First-principles data

crystal & space group & case & measured & theory & result \\
\hline
Hf1 Mo2 N2 Ti1 & Pm & - & - & DFT-HSE06 & electronic density of states near the Fermi level (within about 0.2 eV) 0.336 states/eV per atom \\
VCr3 & Immm & - & - & MACE-MPA-0 (machine-learned potential) & formation energy -0.03 eV atom⁻¹ \\
SrGa4O7 & C2/c & +0.75% uniaxial strain along [010] & unstrained SrGa4O7 (C2/c): volume = 14.11 Å³/atom (diffraction) & CHGNet 0.3.0 (machine-learned potential) & volume 14.8 A^3/atom \\
Co1 Pt3 & C2/m & under biaxial strain of +1.2% in the (001) plane & unstrained Co1 Pt3 (Pm-3m): ordered moment = 1.64 μB (for Co, polarized neutron diffraction) & DFT-HSE06 & electronic density of states near the Fermi level (within about 0.2 eV) 0.472 states/eV per atom; electron spin polarization in an energy window around E$_F$ -39.86 %; max. atomic spin moment m$_s$ 2.482 Bohr magnetons; strain-induced change in total energy 4.164 meV/atom; average in-plane stress (tensile positive) 3.763 GPa \\